Simulation summary

* La2B4O9 in P-1, triclinic: HSE06 hybrid DFT static permittivity 11
* fergusonite HoTaO4 in C2/c, monoclinic: r2SCAN meta-GGA static permittivity 19
* BaSrMgTeO6 in F-43m: HSE06 hybrid DFT static permittivity 19
* Y2O2(O2) in C2/m, monoclinic: r2SCAN meta-GGA static permittivity 12
* NiAsO3 in P-31m, trigonal: r2SCAN+U, with HSE06's ε∞ static permittivity 8
* lead magnesium mercury oxide (PbMg7Hg8O16) in C2/m, monoclinic: r2SCANh static permittivity 9
* dehydroxylated pyrophyllite (Al2Si4O11) in P-1: r2SCAN+rVV10 static permittivity 5
* YScO2(O2) in Cm, monoclinic: r2SCAN meta-GGA static permittivity 13
* calcium aluminum oxide (CaAl2O4) in P21/m, monoclinic: r2SCAN meta-GGA static permittivity 10
* CaZrV2O8 in I-4m2: r2SCAN meta-GGA static permittivity 16
* LaBO3 in Pnma: HSE06 hybrid DFT static permittivity 15 [experimental value: static permittivity = 12.5 (ceramic, microwave frequency, sintered at about 1200 C)]
* hafnium zirconium oxide (HfZrO4) in P21/c, monoclinic: HSE06 hybrid DFT static permittivity 28 [experimental value: Hf0.5Zr0.5O2 (orthorhombic Pca2_1 (ferroelectric), Pca21): static permittivity = 32 (film, 10 nm, 300 K, capacitance-electric field measurement)]
* NaY(SeO4)2 in I-4, tetragonal: r2SCAN meta-GGA static permittivity 10
* CeGeO4 in I41/amd: HSE06 hybrid DFT static permittivity 22
* MgTa2O6 in P42/mnm: r2SCAN meta-GGA static permittivity 31 [experimental value: static permittivity = 28 (ceramic, 298 K)]
* yttrium molybdenum oxide (Y2MoO6) in C2/c, monoclinic: r2SCAN meta-GGA static permittivity 18